Simulation summary

Experimentally, YOs4P12 (Im-3) has a = 8.062 Å (powder XRD).
Task: estimate the PBEsol result for yttrium osmium phosphide (YOs4P12) (space group No. 204).
Answer: ρ_calc 7.788 g/cm3, mean nearest-neighbour distance 2.357 Å, cell parameter a 8.046 Å and mean distance between the yttrium site and the 20 closest atoms 3.247 Å

Q: What does PBEsol give for tantalum niobium germanide (Ta8Nb2Ge5) (space group No. 12)?
A: The ρ_calc is 12.47 g/cm3, the mean nearest-neighbour distance is 2.625 Å, the cell parameter a is 20.52 Å, the lattice parameter b is 3.297 Å, the c-axis lattice parameter is 8.023 Å and the angle β between the conventional lattice vectors a and c is 101.5 degrees.

Q: What does PBEsol give for Au2Li4SiSn (space group No. 160)?
A: The ρ_calc is 7.808 g/cm3, the mean nearest-neighbour distance is 2.592 Å, the cell parameter a is 4.393 Å, the c-axis lattice parameter is 21.70 Å and the mean distance between the silicon site and the 14 closest atoms is 2.836 Å.

Q: What does LDA give for Ge3Sn (space group No. 156)?
A: The ρ_calc is 5.603 g/cm3, the mean nearest-neighbour distance is 2.498 Å, the cell parameter a is 4.123 Å, the c-axis lattice parameter is 13.55 Å and the mean distance between the tin site and the 4 closest atoms is 2.578 Å.

Q: What does PBEsol give for CdGeN2 (space group No. 160)?
A: The ρ_calc is 6.550 g/cm3, the mean nearest-neighbour distance is 1.925 Å, the cell parameter a is 3.296 Å and the c-axis lattice parameter is 17.22 Å.

Task: estimate the r2SCAN result for strontium titanium lead oxide (Sr2TiPbO6) (space group No. 38).
Answer: ρ_calc 6.300 g/cm3, mean nearest-neighbour distance 2.076 Å, cell parameter a 8.051 Å, lattice parameter b 5.828 Å, c-axis lattice parameter 5.913 Å and mean distance between the strontium site and the 11 closest atoms 2.883 Å

Task: estimate the PBEsol result for As2In3Sb (space group No. 156).
Answer: ρ_calc 5.629 g/cm3, mean nearest-neighbour distance 2.663 Å, cell parameter a 4.407 Å, c-axis lattice parameter 10.81 Å and mean distance between the indium site and the 4 closest atoms 2.701 Å

Task: estimate the PBE result for Ti3Si3N8 (space group Pm).
Answer: ρ_calc 3.271 g/cm3, mean nearest-neighbour distance 1.792 Å, cell parameter a 7.966 Å, lattice parameter b 3.056 Å, c-axis lattice parameter 8.082 Å and angle β between the conventional lattice vectors a and c 118.7 degrees